Relaxed structures from a DFT study of interstitial N in Sb2Se3 (Pnma)

They can include metastable forms and reference structures, such as a clean host or a free molecule. Learned potentials proposed many of the starting structures, and made any amorphous part.

A periodic cell (NSb48Se72, charge +2, atomic moments summing to 0.7 μB), relaxed in r2SCAN+rVV10:
121
Lattice="0 11.9659 11.609 0 11.9659 -11.609 -12.0115 0 11.609" pbc="T T T"
Se -0.637 10.956 -7.337
Se -0.669 14.923 -7.347
Sb -1.729 8.911 -5.424
Sb -1.758 12.875 -5.393
Sb -6.321 10.84 -3.845
Se -2.496 6.948 -3.591
Se -2.496 10.9 -3.577
Se -2.534 14.933 -3.606
Se -8.533 10.889 -2.29
Sb -0.307 14.83 -2.225
Sb -0.326 19.017 -2.212
Sb -0.322 2.957 -2.026
Sb -0.323 6.955 -2.021
Sb -0.347 10.926 -1.965
Se -5.382 12.935 -1.624
Se -5.365 16.95 -1.575
Se -5.364 8.911 -1.494
Se -1.562 16.924 -0.788
Se -1.493 4.961 -0.675
Se -1.482 12.941 -0.67
Se -1.5 20.914 -0.678
Se -1.536 8.925 -0.628
Sb -7.772 8.984 -0.528
Sb -7.725 12.943 -0.455
Sb -4.271 14.957 0.395
Sb -4.276 18.961 0.383
Sb -4.221 6.946 0.458
Sb -4.24 10.915 0.46
Se -10.469 10.927 0.598
Se -6.666 10.993 1.414
Se -6.669 14.931 1.408
Sb -0.076 16.947 1.441
Se -6.588 6.934 1.602
Sb -11.664 12.941 1.907
Se -3.279 4.978 2.189
Se -3.469 12.962 2.209
Se -3.533 16.933 2.18
Se -3.469 20.925 2.214
Se -3.497 9.004 2.267
Se -9.485 8.966 3.516
Se -9.473 12.961 3.483
Se -9.485 16.924 3.508
Sb -5.645 5.021 3.606
Sb -5.628 12.977 3.798
Sb -5.675 16.938 3.834
Sb -5.633 20.914 3.792
Sb -5.69 8.992 3.859
Se -0.662 6.956 4.259
Se -0.62 10.932 4.279
Se -0.505 14.987 4.304
Se -0.619 18.9 4.293
N -7.549 5.369 4.71
Se -4.557 6.965 5.148
Se -4.444 14.967 5.145
Se -4.448 18.905 5.136
Se -4.601 3.011 5.194
Sb -10.229 10.949 5.232
Se -4.463 11.003 5.179
Se -4.459 22.882 5.178
Sb -10.284 14.939 5.287
Sb -10.276 18.908 5.284
Sb -10.31 7.033 5.423
Sb -1.747 4.952 6.113
Sb -1.761 8.991 6.214
Sb -1.698 12.979 6.2
Sb -1.716 16.918 6.213
Se -7.522 9.055 6.435
Se -7.546 13.014 6.395
Se -7.545 16.926 6.378
Se -7.541 20.851 6.39
Se -7.516 0.883 6.46
Se -7.694 5.04 6.542
Se -11.338 8.952 7.235
Se -11.348 4.963 7.286
Se -11.4 12.942 7.316
Se -11.41 16.922 7.25
Sb -6.301 7.119 7.848
Sb -6.34 11.05 7.771
Sb -6.352 14.96 7.76
Sb -6.354 18.895 7.754
Sb -6.292 2.798 7.872
Se -2.551 6.949 7.998
Se -2.51 10.987 8.013
Se -2.5 14.928 8.026
Se -8.54 3.004 9.285
Se -8.518 6.987 9.314
Se -8.529 11.005 9.342
Se -8.529 14.979 9.335
Se -8.526 18.891 9.328
Sb -0.353 10.965 9.606
Se -5.37 9.002 10.053
Se -5.366 12.994 10.123
Se -5.323 16.939 10.154
Se -1.531 12.96 10.975
Sb -7.747 4.978 11.101
Sb -7.763 12.931 11.109
Sb -7.729 16.929 11.147
Sb -7.724 8.981 11.189
Sb -4.239 11.009 12.068
Sb -4.229 14.975 12.077
Se -10.45 2.964 12.192
Se -10.451 6.959 12.201
Se -10.47 10.975 12.227
Se -10.447 15.033 12.331
Se -10.466 18.858 12.275
Se -6.66 6.975 13.04
Se -6.654 10.95 13.057
Se -6.606 14.976 13.188
Sb -11.667 4.963 13.518
Sb -11.659 8.961 13.529
Sb -11.679 20.897 13.547
Sb -11.662 12.986 13.604
Se -3.477 12.94 13.892
Se -9.471 8.926 15.105
Se -9.453 12.915 15.148
Se -9.101 16.9 15.34
Sb -5.665 12.953 15.462
Sb -10.226 10.937 16.88
Sb -10.191 14.87 17.048
Se -11.404 8.94 18.921
Se -11.34 12.908 18.89

A periodic cell (NSb24Se36, charge -3), relaxed in r2SCAN+rVV10 with forces of up to 0.27 eV/Å left:
61
Lattice="0 0 -11.609 0 -11.9659 0 -12.0115 0 0" pbc="T T T"
Sb -3.816 -9.115 -11.341
Se -10.633 -9.073 -11.074
Se -10.459 -5.005 -11.109
Sb -4.052 -4.966 -11.136
Sb -4.408 -1.015 -11.132
Se -10.411 -1.044 -10.996
Se -6.663 -8.882 -10.125
Se -6.573 -4.941 -10.102
Se -6.794 -0.975 -9.999
Sb -11.713 -3.036 -9.791
Sb -11.725 -6.976 -9.671
Sb -11.627 -11.062 -9.53
Se -3.554 -10.964 -9.344
Se -3.36 -6.885 -9.31
Se -3.436 -2.951 -9.321
Se -9.49 -6.915 -8.197
Se -9.511 -3.049 -8.161
Se -9.396 -10.957 -8.113
Sb -5.596 -6.864 -7.901
Sb -5.758 -10.84 -7.806
Sb -5.658 -2.915 -7.788
Se -0.576 -8.907 -7.463
Se -0.596 -1.032 -7.425
Se -0.645 -4.962 -7.324
Se -4.51 -8.89 -6.481
Se -4.51 -0.859 -6.472
Se -4.498 -4.897 -6.416
Sb -10.213 -1.018 -6.351
Sb -10.208 -8.891 -6.345
Sb -10.256 -4.965 -6.301
Sb -1.731 -10.903 -5.482
Sb -1.709 -6.955 -5.361
Sb -1.667 -2.951 -5.346
Se -7.589 -10.934 -5.175
Se -7.559 -6.99 -5.168
Se -7.546 -2.954 -5.227
Se -11.268 -10.902 -4.626
Se -11.316 -7.019 -4.422
Se -11.282 -2.96 -4.407
Sb -6.386 -8.936 -3.784
Sb -6.388 -4.985 -3.761
Sb -6.427 -0.989 -3.83
Se -2.52 -9.028 -3.665
Se -2.46 -4.956 -3.596
Se -2.328 -0.801 -3.571
Se -8.578 -4.933 -2.272
Se -8.518 -8.945 -2.18
Se -8.537 -0.926 -2.224
Sb -0.091 -0.424 -2.08
Sb -0.335 -4.941 -1.845
Sb -0.521 -9.257 -1.725
Se -5.353 -6.892 -1.616
Se -5.383 -2.956 -1.568
Se -5.317 -10.936 -1.437
Se -1.568 -3.069 -0.593
Se -1.624 -6.789 -0.541
Sb -7.772 -2.961 -0.498
N -1.988 -9.988 -0.428
Sb -7.678 -10.801 -0.267
Sb -7.623 -6.954 -0.34
Se -1.666 -11.815 -0.059

A periodic cell (NSb24Se36, charge -1), relaxed in r2SCAN+rVV10 with forces of up to 0.33 eV/Å left:
61
Lattice="0 0 -11.609 0 -11.9659 0 -12.0115 0 0" pbc="T T T"
Sb -4.27 -4.95 -11.219
Sb -4.286 -0.987 -11.229
Se -10.489 -9.012 -10.922
Sb -4.036 -8.954 -10.934
Se -10.441 -5.011 -10.941
Se -10.45 -1.05 -10.946
Se -7.428 -8.975 -10.057
Se -6.623 -5.061 -10.123
Se -6.637 -0.956 -10.12
Sb -11.655 -11.036 -9.566
Sb -11.634 -6.988 -9.563
Sb -11.658 -3.022 -9.599
N -5.598 -8.931 -9.518
Se -3.46 -2.986 -9.419
Se -3.22 -11.076 -9.325
Se -3.192 -6.846 -9.322
Se -9.507 -11.023 -7.984
Sb -5.465 -10.781 -7.979
Sb -5.459 -7.147 -8.029
Se -9.501 -6.94 -7.969
Se -9.5 -3.004 -8.026
Sb -5.562 -2.975 -7.717
Se -0.613 -8.971 -7.263
Se -0.633 -1.008 -7.264
Se -0.632 -4.969 -7.24
Se -4.381 -8.961 -6.375
Se -4.422 -4.941 -6.408
Se -4.428 -0.958 -6.429
Sb -10.251 -8.992 -6.19
Sb -10.263 -4.972 -6.187
Sb -10.267 -1.029 -6.199
Sb -1.748 -10.958 -5.348
Sb -1.74 -6.948 -5.343
Sb -1.794 -2.985 -5.327
Se -7.532 -10.992 -5.21
Se -7.509 -7.017 -5.204
Se -7.453 -3.006 -5.25
Se -11.36 -10.971 -4.304
Se -11.354 -6.985 -4.301
Se -11.402 -2.984 -4.267
Sb -6.32 -5.042 -3.898
Sb -6.323 -0.991 -3.923
Sb -6.429 -9.002 -3.764
Se -2.481 -8.966 -3.531
Se -2.474 -4.982 -3.509
Se -2.5 -0.971 -3.514
Se -8.52 -4.927 -2.354
Se -8.606 -8.999 -2.256
Se -8.51 -1.073 -2.335
Sb -0.309 -8.941 -1.999
Sb -0.275 -4.934 -1.965
Sb -0.303 -0.977 -1.989
Se -5.314 -2.994 -1.507
Se -5.42 -7.097 -1.36
Se -5.416 -10.84 -1.313
Se -1.469 -10.932 -0.627
Se -1.463 -6.94 -0.635
Sb -7.756 -3.012 -0.568
Se -1.495 -2.957 -0.615
Sb -7.841 -11.024 -0.389
Sb -7.834 -6.978 -0.416

A periodic cell (NSb24Se36, charge -1), relaxed in r2SCAN+rVV10 with forces of up to 0.32 eV/Å left:
61
Lattice="0 0 -11.609 0 -11.9659 0 -12.0115 0 0" pbc="T T T"
Sb -4.152 -1.011 -11.155
Sb -4.246 -8.983 -11.126
Sb -4.252 -4.985 -11.139
Se -10.428 -8.976 -10.978
Se -10.46 -4.987 -10.99
Se -10.49 -0.986 -11.009
Se -6.635 -8.984 -10.097
Se -6.637 -5.009 -10.099
Se -6.623 -1.007 -10.1
Sb -11.744 -10.959 -9.733
Sb -11.728 -2.998 -9.673
Sb -11.573 -6.975 -9.542
Se -3.474 -10.964 -9.308
Se -3.473 -6.987 -9.316
Se -3.484 -3 -9.315
Se -9.477 -11.029 -8.164
Se -9.464 -2.937 -8.18
Se -9.367 -6.981 -8.092
Sb -5.668 -10.968 -7.796
Sb -5.653 -6.964 -7.764
Sb -5.68 -2.951 -7.791
Se -0.529 -4.957 -7.376
Se -0.531 -8.962 -7.339
Se -0.62 -0.989 -7.322
Sb -10.111 -9.14 -6.364
Se -4.491 -8.972 -6.415
Se -4.491 -4.941 -6.43
Sb -10.121 -4.84 -6.37
Se -4.488 -0.978 -6.42
Sb -10.243 -0.993 -6.269
Sb -1.659 -10.912 -5.377
Sb -1.836 -6.942 -5.418
Sb -1.672 -2.959 -5.36
Se -7.532 -11.023 -5.151
Se -7.531 -3.046 -5.16
Se -7.531 -7.029 -5.141
Se -11.315 -6.97 -4.601
Se -11.258 -10.964 -4.417
Se -11.27 -3 -4.407
Sb -6.329 -9.025 -3.805
Sb -6.336 -5.034 -3.81
Sb -6.355 -1.045 -3.789
Se -2.374 -8.875 -3.581
Se -2.392 -5.034 -3.582
Se -2.458 -0.968 -3.598
N -11.481 -6.917 -2.783
Se -8.511 -9.011 -2.252
Se -8.509 -4.989 -2.24
Se -8.526 -1.022 -2.227
Sb -0.178 -8.736 -1.923
Sb -0.18 -5.114 -1.946
Sb -0.417 -0.966 -1.778
Se -5.323 -10.987 -1.5
Se -5.354 -6.993 -1.49
Se -5.326 -2.997 -1.47
Se -1.633 -11.006 -0.518
Sb -7.756 -7.019 -0.473
Se -1.507 -6.926 -0.479
Se -1.661 -2.839 -0.492
Sb -7.698 -11.017 -0.417
Sb -7.71 -3.011 -0.407

A periodic cell (NSb24Se36, charge +3), relaxed in r2SCAN+rVV10 with forces of up to 0.24 eV/Å left:
61
Lattice="0 0 -11.609 0 -11.9659 0 -12.0115 0 0" pbc="T T T"
Sb -4.269 -4.911 -11.159
Sb -4.282 -8.907 -11.111
Se -10.48 -8.986 -10.986
Se -10.497 -5.138 -10.954
Se -10.519 -1.093 -10.978
Sb -4.237 -0.936 -11.044
Sb -0.069 -7.066 -10.185
Se -6.703 -0.939 -10.166
Se -6.64 -8.839 -9.913
Se -6.608 -5.024 -9.936
Sb -11.7 -11.004 -9.664
Sb -11.75 -3.099 -9.687
Se -3.376 -6.958 -9.381
Se -3.488 -10.939 -9.268
Se -3.505 -2.901 -9.304
Se -9.489 -11.026 -8.102
Se -9.542 -3.081 -8.095
Sb -5.655 -6.898 -8
Se -9.092 -7.088 -7.937
Sb -5.697 -10.91 -7.733
Sb -5.724 -2.936 -7.742
Se -0.515 -8.968 -7.335
Se -0.674 -5.055 -7.333
Se -0.656 -1.035 -7.345
N -7.565 -6.536 -6.989
Se -4.582 -4.989 -6.49
Se -4.682 -8.824 -6.396
Sb -10.241 -1.08 -6.411
Se -4.512 -0.945 -6.348
Sb -10.204 -9.119 -6.213
Sb -10.368 -4.976 -6.21
Sb -1.747 -7.051 -5.485
Sb -1.774 -3.022 -5.451
Sb -1.721 -11.038 -5.42
Se -7.558 -11.022 -5.082
Se -7.663 -6.923 -5.122
Se -7.565 -2.996 -5.137
Se -11.38 -3.064 -4.394
Se -11.377 -11.023 -4.297
Se -11.421 -7.04 -4.324
Sb -6.271 -1.039 -3.895
Sb -6.301 -9.118 -3.727
Sb -6.307 -4.9 -3.749
Se -2.55 -9.036 -3.626
Se -2.531 -5.035 -3.644
Se -2.468 -1.047 -3.61
Se -8.569 -8.895 -2.293
Se -8.536 -4.994 -2.269
Se -8.541 -1.006 -2.255
Sb -0.348 -9.114 -2.191
Sb -0.353 -4.972 -2.177
Sb -0.358 -1.033 -1.925
Se -5.409 -10.873 -1.541
Se -5.373 -2.994 -1.461
Se -5.36 -6.943 -1.43
Se -1.605 -6.995 -0.801
Se -1.55 -3.043 -0.654
Se -1.543 -10.999 -0.644
Sb -7.799 -11.016 -0.522
Sb -7.787 -6.962 -0.471
Sb -7.781 -2.908 -0.467

A periodic cell (NSb48Se72, charge +3), relaxed in r2SCAN+rVV10:
121
Lattice="0 11.9659 11.609 0 11.9659 -11.609 -12.0115 0 11.609" pbc="T T T"
Se -0.627 10.969 -7.312
Se -0.657 14.931 -7.316
Sb -1.726 8.912 -5.405
Sb -1.75 12.876 -5.381
Sb -6.299 10.842 -3.864
Se -2.499 6.956 -3.574
Se -2.482 10.89 -3.565
Se -2.546 14.941 -3.594
Se -8.523 10.895 -2.267
Sb -0.321 14.832 -2.207
Sb -0.337 19.033 -2.175
Sb -0.355 2.976 -1.98
Sb -0.351 6.953 -1.98
Sb -0.353 10.925 -1.923
Se -5.396 12.982 -1.614
Se -5.353 16.976 -1.537
Se -5.36 8.913 -1.413
Se -1.577 16.938 -0.778
Se -1.49 12.942 -0.654
Se -1.521 20.937 -0.662
Se -1.538 4.979 -0.625
Se -1.548 8.931 -0.589
Sb -7.798 9.03 -0.52
Sb -7.736 12.976 -0.422
Sb -4.255 15.004 0.434
Sb -4.261 18.996 0.417
Sb -4.238 6.997 0.459
Sb -4.224 10.949 0.522
Se -10.477 10.94 0.616
Se -6.669 11.03 1.436
Se -6.665 14.958 1.422
Sb -0.091 16.962 1.451
Se -6.556 6.898 1.718
Sb -11.657 12.961 1.934
Se -3.305 5.001 2.246
Se -3.533 16.971 2.219
Se -3.493 9.046 2.298
Se -3.464 12.997 2.256
Se -3.471 20.957 2.253
Se -9.483 8.969 3.545
Se -9.469 12.977 3.508
Sb -5.594 5.048 3.592
Se -9.48 16.938 3.551
Sb -5.634 13.013 3.83
Sb -5.64 20.942 3.825
Sb -5.704 9.024 3.867
Sb -5.681 16.973 3.869
Se -0.656 6.97 4.295
Se -0.621 10.947 4.304
Se -0.47 15.006 4.318
Se -0.612 18.904 4.299
N -7.498 5.455 4.635
Se -4.553 6.991 5.138
Se -4.637 3.075 5.212
Sb -10.215 10.966 5.245
Se -4.469 11.036 5.21
Se -4.448 15.007 5.181
Se -4.454 18.936 5.178
Se -4.477 22.912 5.222
Sb -10.281 14.947 5.328
Sb -10.274 18.928 5.32
Sb -10.323 7.045 5.454
Sb -1.753 4.967 6.14
Sb -1.756 9.014 6.234
Sb -1.69 12.993 6.224
Sb -1.693 16.922 6.235
Se -7.548 13.036 6.419
Se -7.547 16.945 6.412
Se -7.554 20.859 6.417
Se -7.51 0.889 6.522
Se -7.609 5.093 6.471
Se -7.519 9.081 6.475
Se -11.317 8.932 7.237
Se -11.329 4.976 7.322
Se -11.401 12.941 7.334
Se -11.414 16.935 7.267
Sb -6.317 11.073 7.757
Sb -6.342 14.979 7.769
Sb -6.344 18.91 7.764
Sb -6.27 7.144 7.877
Sb -6.275 2.797 7.952
Se -2.546 6.968 8.014
Se -2.51 11.017 8.027
Se -2.507 14.946 8.044
Se -8.541 3.035 9.303
Se -8.504 7.002 9.31
Se -8.536 15.003 9.344
Se -8.54 18.915 9.337
Se -8.524 11.042 9.351
Sb -0.363 10.984 9.639
Se -5.362 9.028 10.077
Se -5.378 13.049 10.208
Se -5.341 16.965 10.205
Se -1.551 12.974 11.008
Sb -7.747 5.011 11.118
Sb -7.806 12.916 11.108
Sb -7.784 16.957 11.115
Sb -7.713 8.989 11.211
Sb -4.243 11.04 12.107
Sb -4.255 14.983 12.119
Se -10.448 2.983 12.211
Se -10.442 6.972 12.217
Se -10.477 10.988 12.247
Se -10.474 18.872 12.3
Se -10.449 15.049 12.361
Se -6.659 7.009 13.053
Se -6.669 10.967 13.082
Se -6.602 15.075 13.34
Sb -11.633 4.987 13.556
Sb -11.645 8.975 13.559
Sb -11.654 13.007 13.64
Sb -11.676 20.914 13.584
Se -3.486 12.955 13.933
Se -9.465 8.948 15.139
Se -9.452 12.922 15.182
Se -9.023 16.884 15.289
Sb -5.683 12.99 15.481
Sb -10.232 10.944 16.917
Sb -10.159 14.878 17.069
Se -11.407 8.954 18.948
Se -11.33 12.945 18.913

A periodic cell (NSb24Se36, atomic moments summing to 0.7 μB), relaxed in r2SCAN+rVV10 with forces of up to 0.21 eV/Å left:
61
Lattice="0 0 -11.609 0 -11.9659 0 -12.0115 0 0" pbc="T T T"
Se -10.463 -9.618 -11.38
Sb -4.29 -8.911 -11.172
N -10.052 -7.892 -11.094
Sb -4.295 -4.989 -11.148
Sb -4.221 -0.979 -11.091
Se -10.414 -4.76 -10.924
Se -10.54 -1.005 -10.82
Se -6.658 -8.976 -10.075
Se -6.62 -0.991 -10.06
Se -6.645 -4.951 -10.016
Sb -11.336 -6.906 -9.769
Sb -11.76 -2.968 -9.523
Sb -11.764 -11.053 -9.418
Se -3.472 -10.94 -9.312
Se -3.462 -6.961 -9.331
Se -3.459 -2.972 -9.292
Se -9.549 -10.907 -7.98
Se -9.39 -6.946 -7.938
Se -9.563 -2.957 -7.949
Sb -5.629 -6.923 -7.768
Sb -5.632 -2.956 -7.752
Sb -5.626 -10.932 -7.736
Se -0.668 -8.919 -7.186
Se -0.648 -4.987 -7.214
Se -0.659 -0.96 -7.186
Se -4.458 -8.926 -6.393
Se -4.471 -4.941 -6.379
Se -4.48 -0.938 -6.35
Sb -10.287 -8.939 -6.156
Sb -10.277 -4.958 -6.161
Sb -10.28 -1.008 -6.127
Sb -1.766 -6.913 -5.356
Sb -1.774 -10.914 -5.342
Sb -1.77 -2.977 -5.291
Se -7.549 -10.963 -5.114
Se -7.517 -7.015 -5.109
Se -7.565 -3.029 -5.131
Se -11.375 -2.969 -4.269
Se -11.416 -10.923 -4.226
Se -11.421 -6.934 -4.227
Sb -6.298 -8.979 -3.78
Sb -6.399 -1.021 -3.8
Sb -6.407 -5.019 -3.709
Se -2.597 -8.927 -3.54
Se -2.528 -4.942 -3.48
Se -2.512 -0.976 -3.495
Se -8.486 -8.982 -2.217
Se -8.597 -4.978 -2.197
Se -8.575 -1.001 -2.204
Sb -0.418 -8.93 -2.101
Sb -0.374 -4.937 -1.922
Sb -0.382 -0.951 -1.906
Se -5.275 -10.98 -1.505
Se -5.365 -6.957 -1.454
Se -5.367 -2.987 -1.46
Se -1.546 -10.914 -0.597
Se -1.445 -6.956 -0.546
Se -1.569 -2.946 -0.542
Sb -7.656 -11.021 -0.449
Sb -7.876 -7.069 -0.357
Sb -7.733 -3.015 -0.388

A periodic cell (NSb24Se36, charge +2, atomic moments summing to 0.7 μB), relaxed in r2SCAN+rVV10 with forces of up to 0.35 eV/Å left:
61
Lattice="0 0 -11.609 0 -11.9659 0 -12.0115 0 0" pbc="T T T"
Sb -4.26 -4.7 -11.415
Sb -4.279 -9.031 -11.178
Sb -4.267 -0.923 -11.139
Se -10.487 -9.053 -10.963
Se -10.502 -1.133 -11.023
Se -10.48 -5.061 -10.936
N -2.682 -6.015 -10.609
Se -6.56 -4.943 -10.183
Se -6.679 -0.959 -10.162
Se -6.661 -8.959 -10.145
Sb -11.684 -11.051 -9.703
Sb -11.727 -3.103 -9.675
Sb -11.659 -7.086 -9.554
Se -3.494 -10.983 -9.388
Se -3.472 -2.931 -9.411
Se -3.268 -7.247 -9.281
Se -9.524 -11.095 -8.084
Se -9.542 -3.039 -8.064
Se -9.484 -7.053 -8.016
Sb -5.7 -10.898 -7.776
Sb -5.653 -2.929 -7.817
Sb -5.864 -6.85 -7.476
Se -0.64 -9.071 -7.299
Se -0.653 -5.031 -7.282
Se -0.7 -1.031 -7.159
Se -4.383 -8.84 -6.621
Se -4.433 -4.894 -6.456
Se -4.474 -0.922 -6.462
Sb -10.265 -9.045 -6.274
Sb -10.243 -1.123 -6.341
Sb -10.295 -5.074 -6.199
Sb -1.815 -11.099 -5.35
Sb -1.741 -7.036 -5.425
Sb -1.77 -3.062 -5.297
Se -7.527 -10.876 -5.242
Se -7.492 -6.968 -5.214
Se -7.552 -2.982 -5.243
Se -11.368 -7.064 -4.366
Se -11.407 -3.114 -4.225
Se -11.458 -10.955 -4.143
Sb -6.442 -0.957 -3.888
Sb -6.37 -4.893 -3.767
Sb -6.375 -8.984 -3.699
Se -2.597 -8.983 -3.561
Se -2.544 -5.098 -3.528
Se -2.534 -1.067 -3.521
Sb -0.37 -9.208 -2.251
Se -8.558 -8.9 -2.252
Se -8.568 -4.978 -2.28
Se -8.606 -0.936 -2.306
Sb -0.398 -5.012 -1.978
Sb -0.308 -1.079 -1.98
Se -5.449 -2.832 -1.702
Se -5.423 -10.939 -1.555
Se -5.339 -6.914 -1.525
Se -1.498 -11.026 -0.682
Se -1.542 -3.046 -0.625
Sb -7.797 -2.919 -0.525
Sb -7.787 -10.906 -0.432
Sb -7.686 -6.89 -0.385
Se -1.68 -6.887 -0.368

A periodic cell (NSb24Se36, charge +2, atomic moments summing to 0.7 μB), relaxed in r2SCAN+rVV10 with forces of up to 0.14 eV/Å left:
61
Lattice="0 0 -11.609 0 -11.9659 0 -12.0115 0 0" pbc="T T T"
Sb -4.253 -4.919 -11.287
Sb -4.221 -8.93 -11.243
Sb -4.248 -0.921 -11.221
Se -10.454 -9.021 -10.939
Se -10.47 -1.006 -10.926
Se -10.266 -5.071 -10.839
Se -6.608 -8.92 -10.15
Se -6.592 -4.943 -10.138
Se -6.611 -0.92 -10.105
Sb -11.712 -10.984 -9.634
Sb -11.7 -7.116 -9.551
Sb -11.722 -2.891 -9.524
Se -3.478 -10.917 -9.396
Se -3.45 -6.934 -9.432
Se -3.455 -2.942 -9.407
Se -9.491 -10.979 -8.058
Se -9.491 -6.982 -8.065
Se -9.481 -3.063 -8.081
Sb -5.654 -6.998 -7.981
Sb -5.68 -2.838 -8.013
Sb -5.613 -10.903 -7.762
Se -0.604 -1.039 -7.358
Se -0.632 -8.966 -7.304
Se -0.659 -4.993 -7.272
Se -4.441 -4.912 -6.608
Se -4.467 -8.887 -6.433
Se -4.493 -0.949 -6.45
Sb -10.261 -9.045 -6.269
Sb -10.269 -5.006 -6.253
Sb -10.244 -0.986 -6.275
Sb -1.755 -6.979 -5.36
Sb -1.766 -10.97 -5.264
Sb -1.741 -3.01 -5.328
Se -7.519 -10.979 -5.2
Se -7.533 -6.946 -5.185
Se -7.572 -3.088 -5.101
Se -11.317 -11.005 -4.381
Sb -5.942 -5.008 -4.366
Se -11.359 -2.999 -4.265
Se -11.389 -6.955 -4.234
Sb -6.319 -8.962 -3.893
Sb -6.337 -1.03 -3.864
Se -2.665 -4.985 -3.63
Se -2.473 -8.99 -3.51
Se -2.495 -0.993 -3.497
Se -8.525 -8.931 -2.3
Se -8.543 -0.962 -2.284
Sb -0.316 -5.012 -2.169
Se -8.889 -4.945 -2.068
Sb -0.271 -8.954 -1.923
Sb -0.301 -0.999 -1.931
Se -5.351 -10.936 -1.544
Se -5.329 -6.924 -1.541
Se -5.45 -2.99 -1.52
N -10.437 -5.374 -1.073
Sb -7.772 -10.918 -0.589
Se -1.501 -10.94 -0.587
Se -1.405 -6.919 -0.637
Se -1.391 -3.025 -0.615
Sb -7.657 -7.021 -0.437
Sb -7.785 -2.883 -0.405

A periodic cell (NSb24Se36, charge +3), relaxed in HSE06 with forces of up to 0.10 eV/Å left:
61
Lattice="0 0 -11.609 0 -11.9659 0 -12.0115 0 0" pbc="T T T"
Sb -4.323 -4.953 -11.291
Sb -4.274 -8.962 -11.225
Sb -4.307 -0.952 -11.207
Se -10.39 -5.118 -10.967
Se -10.506 -9.002 -10.909
Se -10.531 -0.951 -10.842
Se -6.642 -8.926 -10.141
Se -6.631 -4.988 -10.135
Se -6.621 -0.979 -10.058
Sb -11.809 -10.94 -9.693
Sb -11.76 -7.078 -9.603
Se -3.528 -10.95 -9.415
Se -3.473 -6.961 -9.448
Se -3.476 -2.995 -9.423
Sb -11.762 -2.803 -9.384
Se -9.568 -6.944 -8.11
Se -9.499 -3.067 -8.091
Se -9.565 -10.921 -8.046
Sb -5.639 -2.853 -7.995
Sb -5.602 -7.062 -7.934
Sb -5.605 -10.947 -7.747
Se -0.578 -1.069 -7.351
Se -0.661 -8.895 -7.218
Se -0.674 -4.97 -7.22
Se -4.445 -4.965 -6.552
Se -4.504 -0.982 -6.453
Se -4.459 -8.949 -6.429
Sb -10.281 -9.033 -6.292
Sb -10.262 -5 -6.322
Sb -10.233 -0.886 -6.285
Sb -1.733 -6.95 -5.369
Sb -1.721 -2.983 -5.255
Se -7.549 -11.034 -5.161
Sb -1.796 -10.923 -5.246
Se -7.561 -7.007 -5.182
Se -7.587 -3.13 -5.083
Se -11.332 -11.009 -4.435
Sb -6.001 -5.069 -4.38
Se -11.449 -6.859 -4.133
Se -11.386 -3.057 -4.121
Sb -6.408 -9.008 -3.847
Sb -6.413 -1.084 -3.81
Se -2.616 -4.933 -3.589
Se -2.461 -9.003 -3.526
Se -2.473 -0.95 -3.483
Se -8.543 -8.986 -2.241
Sb -0.356 -4.991 -2.214
Se -8.572 -1.003 -2.23
Se -8.951 -4.926 -2.075
Sb -0.305 -8.945 -1.937
Sb -0.318 -0.997 -1.927
Se -5.397 -10.983 -1.496
Se -5.383 -6.966 -1.517
Se -5.542 -3.036 -1.478
N -10.496 -5.439 -1.168
Se -1.431 -6.903 -0.703
Sb -7.798 -10.978 -0.567
Se -1.518 -10.927 -0.577
Se -1.349 -3.054 -0.638
Sb -7.661 -7.061 -0.369
Sb -7.839 -2.948 -0.345

A periodic cell (NSb24Se36, charge +2, net moment 1 μB), relaxed in HSE06 with forces of up to 0.10 eV/Å left:
61
Lattice="0 0 -11.609 0 -11.9659 0 -12.0115 0 0" pbc="T T T"
Sb -4.285 -4.968 -11.151
Sb -4.278 -8.902 -11.145
Sb -4.241 -0.96 -11.078
Se -10.485 -8.987 -10.968
Se -10.511 -1.065 -10.956
Se -10.49 -5.098 -10.938
Sb -0.065 -7.042 -10.218
Se -6.674 -0.956 -10.191
Se -6.632 -8.939 -10.061
Se -6.623 -4.999 -10.022
Sb -11.675 -10.993 -9.655
Sb -11.706 -3.071 -9.67
Se -3.37 -6.975 -9.444
Se -3.492 -10.955 -9.332
Se -3.521 -2.935 -9.343
Se -9.514 -11.011 -8.074
Se -9.55 -3.057 -8.075
Sb -5.706 -6.907 -7.951
Sb -5.642 -10.932 -7.763
Se -9.133 -7.048 -7.825
Sb -5.667 -2.946 -7.747
Se -0.508 -8.948 -7.308
Se -0.635 -5.046 -7.311
Se -0.648 -1.02 -7.321
N -7.588 -6.612 -6.878
Se -4.584 -4.997 -6.481
Se -4.674 -8.868 -6.416
Sb -10.26 -1.062 -6.397
Se -4.501 -0.958 -6.389
Sb -10.216 -9.093 -6.193
Sb -10.346 -4.968 -6.197
Sb -1.717 -7.025 -5.497
Sb -1.732 -11.005 -5.42
Sb -1.765 -3.008 -5.448
Se -7.556 -11.039 -5.096
Se -7.729 -6.942 -5.057
Se -7.568 -3.005 -5.134
Se -11.415 -3.034 -4.373
Se -11.415 -11.021 -4.301
Se -11.419 -7.013 -4.342
Sb -6.365 -1.05 -3.806
Sb -6.347 -9.146 -3.731
Se -2.512 -5.019 -3.656
Sb -6.368 -4.892 -3.729
Se -2.52 -9.005 -3.638
Se -2.472 -1.027 -3.634
Se -8.539 -8.912 -2.26
Sb -0.336 -9.112 -2.216
Se -8.529 -5.003 -2.225
Sb -0.355 -4.916 -2.197
Se -8.54 -1.014 -2.212
Sb -0.395 -1.013 -1.972
Se -5.418 -10.922 -1.561
Se -5.403 -3.004 -1.486
Se -5.361 -6.958 -1.445
Se -1.555 -6.981 -0.827
Se -1.522 -10.975 -0.68
Se -1.542 -3.017 -0.683
Sb -7.747 -11.005 -0.466
Sb -7.74 -6.986 -0.443
Sb -7.76 -2.938 -0.446
